crystal  space group  system  method  remark  result  experiment
ScAgZnAl  F-43m, #216  -  BEEF-vdW  -  calculated energy band gap 0.0 eV  -
Nb4Rh4Sn3Sb  P-43m, #215  biaxially strained by -1% in the (111) plane  DFT-r2SCAN  -  mean density of states in a window of roughly ±0.4 eV centred on E_F 0.858 states/eV per atom; E_strained − E_unstrained 3.205 meV/atom; average in-plane stress (σ_xx + σ_yy)/2 (tensile > 0) -2.681 GPa  -
TiAl3-type Pd3In  I4/mmm  -  vdW-DF2  -  atomic volume 18 Å³/atom  -
B2 RhAl  Pm-3m, #221  uniaxial [110] strain of +2%, laterally clamped  PET-OMat-S (machine-learned potential)  without LO-TO splitting  highest Γ-point phonon frequency 275 cm⁻¹  -
InGa3Al2As6  Pmm2  -  DFT-PBEsol  -  atomic volume 24 Å³/atom  -
Sn7Ge9  P3m1  -  DFT-HSE06  -  calculated energy band gap 0.0 eV  -
In4NAs3  P3m1  at 6 GPa  AM05  -  mean density of states in a window of roughly ±0.2 eV centred on E_F 0.094 states/eV per atom  -
HfNi2Ge  P63/mmc  -  DFT-PBEsol  -  mean density of states in a window of roughly ±0.2 eV centred on E_F 0.657 states/eV per atom; shear modulus (VRH average) 90.10 GPa; Hill-averaged Young's modulus 232.8 GPa; c11 318.5 GPa; c12 149.3 GPa; c13 110.2 GPa  -
fluorite-type PtGa2  -  +1% [001] uniaxial strain  DFT-PBEsol  without LO-TO splitting  highest Γ-point phonon frequency 172 cm⁻¹  -
Au2Al  C2/m, #12  -  DFT-HSE06  -  lowest q = 0 optical phonon frequency ν_opt (minus sign if imaginary) 51.82 cm⁻¹  -
CuAgCoBr4  I-4, #82  uniaxial [110] strain of +3%, laterally clamped  DFT-PBEsol  -  lowest q = 0 optical phonon frequency ν_opt (minus sign if imaginary) 35.24 cm⁻¹  -
LaAuZn2  R3m  -  DFT-PBEsol  -  ⟨ρλ⟩ (orientational average) 13.07 10⁻¹⁶ Ω m²; ρλ perpendicular to the c-axis 10.89 10⁻¹⁶ Ω m²; (ρλ)_c 21.72 10⁻¹⁶ Ω m²; Poisson's ratio (Voigt–Reuss–Hill average) 0.373; polycrystalline longitudinal elastic wave velocity v_l 3.359 km/s; transverse wave speed c_T in a polycrystalline solid 1.513 km/s  -
Sr2NF  Fd-3m  -  DFT-PBEsol  -  static relative permittivity 25  -
RaS2  C2/c, #15  biaxially strained by -1.6% in the (001) plane  DFT-PBEsol  -  lowest q = 0 optical phonon frequency ν_opt (minus sign if imaginary) 49.73 cm⁻¹  -
SrCaW2O8  I-4, #82  -  AM05  doubtful: it includes the strain energy of another functional's geometry  enthalpy of mixing ΔH_mix from the I41/a end members SrWO4 and CaWO4 8.106 meV/atom  -
Li3AgBr3I  Cm, #8  -  DFT-HSE06  -  lowest q = 0 optical phonon frequency ν_opt (minus sign if imaginary) 40.81 cm⁻¹  -
ScInSSe  R3m, #160  -  DFT-PBEsol  -  c44 19.30 GPa; Poisson's ratio (Voigt–Reuss–Hill average) 0.265; polycrystalline longitudinal elastic wave velocity v_l 3.992 km/s; transverse wave speed c_T in a polycrystalline solid 2.259 km/s; elastic Debye temperature θ_D 263.2 K  -
BaHfP2O8  P-3m1  -  SOGGA11  -  formation energy from the elements -2.7 eV/atom  -
Mg6Ga2N  Fm-3m, #225  -  DFT-PBEsol  -  bulk modulus 57 GPa  -
HfPt5  Cmmm, #65  -  SevenNet-0 (machine-learned potential)  -  shear modulus (VRH average) 30.28 GPa; Hill-averaged Young's modulus 86.50 GPa; Poisson's ratio (Voigt–Reuss–Hill average) 0.428; polycrystalline longitudinal elastic wave velocity v_l 3.511 km/s; transverse wave speed c_T in a polycrystalline solid 1.244 km/s; elastic Debye temperature θ_D 165.9 K  -
Ag2GaSn  P4/mmm, #123  -  DFT-PBEsol  -  lowest q = 0 optical phonon frequency ν_opt (minus sign if imaginary) 53.95 cm⁻¹  -
ScIrSn  F-43m, #216  -  MACE-MPA-0 (machine-learned potential)  without LO-TO splitting  highest Γ-point phonon frequency 154 cm⁻¹  -
Ca2V2O7  P-1, #2  biaxially strained by +2% in the (001) plane  SevenNet-l3i5 (machine-learned potential)  -  atomic volume 14 Å³/atom  -
MgCdZn2Se2S2  C2, #5  -  MACE-MPA-0 (machine-learned potential)  -  atomic volume 24 Å³/atom  -
RhSi2  I4/mcm, #140  -  PBEsol+DMFT  -  largest persistent d-electron local moment in the paramagnet 0.000 Bohr magnetons; maximum equal-time d-shell moment 1.171 Bohr magnetons; m*/m_band 1.032  -
CaYNi2  P4/mmm, #123  -  DFT-HSE06  -  calculated energy band gap 0.0 eV  -
monoclinic MgWO4  -  +3.38% [100]/[010] shear strain  DFT-HSE06  -  calculated direct gap E_g,dir 4.973 eV  unstrained MgWO4 (wolframite, monoclinic, P2/c): band gap 4.06 eV
PbZn3TeS3  Pm, #6  -  DFT-r2SCAN  -  atomic volume 24 Å³/atom  -
SrAl4S7  C2/c, #15  +2% [010] uniaxial strain  DFT-HSE06  -  calculated direct gap E_g,dir 3.795 eV  -
Sc2ZnGeO6  R3, #146  -  DFT-r2SCAN  -  static relative permittivity 18  -
Zr2CN  P4mm, #99  -  SCAN  -  mean density of states in a window of roughly ±0.4 eV centred on E_F 0.242 states/eV per atom  -
RbTlTe  R3m  -  DFT-PBEsol  -  c13 12.82 GPa; c33 23.63 GPa; c44 8.88 GPa; Poisson's ratio (Voigt–Reuss–Hill average) 0.322; polycrystalline longitudinal elastic wave velocity v_l 1.954 km/s; transverse wave speed c_T in a polycrystalline solid 1.000 km/s  -